DFT results

compound & symmetry & system & method & remark & top zone-centre optical mode [cm^-1] & expt. \\
\hline
monoclinic NbWSi$_{4}$ (niobium tungsten silicide) & C2/m & - & PET-OMAD-S (machine-learned potential) & without LO-TO splitting & 381 & - \\
cubic ordered PbSe$_{0.25}$S$_{0.75}$ & Pm$\bar{3}$m & +1.2% biaxial strain in the (001) plane & DFT (PBE) & without LO-TO splitting & 106 & - \\
C15 LaNi$_{2}$ & Fd$\bar{3}$m & +1.5% biaxial strain in the (111) plane, other dimensions held & MACE-MPA-0 (machine-learned potential) & without LO-TO splitting & 181 & - \\
Sc2TiNbAg4 intermetallic & Pmm2 & - & PET-OMat-S (machine-learned potential) & without LO-TO splitting & 208 & - \\
orthorhombic TiIrGe$_{2}$ (titanium iridium germanide) & Pmn2$_{1}$ & - & PET-OMat-S (machine-learned potential) & without LO-TO splitting & 292 & - \\
rhombohedral SbAlP$_{2}$ & R3m & - & PET-OMAD-S (machine-learned potential) & without LO-TO splitting & 472 & - \\
wurtzite GaN & - & +2% biaxial strain in the (0001) plane & DFT (PBE) & without LO-TO splitting & 642 & unstrained GaN (P63mc): highest zone-centre phonon = 692 cm⁻¹ (300 K, inelastic x-ray scattering) \\
TiSiO4 & Cmmm & - & DFT (LDA) & without LO-TO splitting & 868 & - \\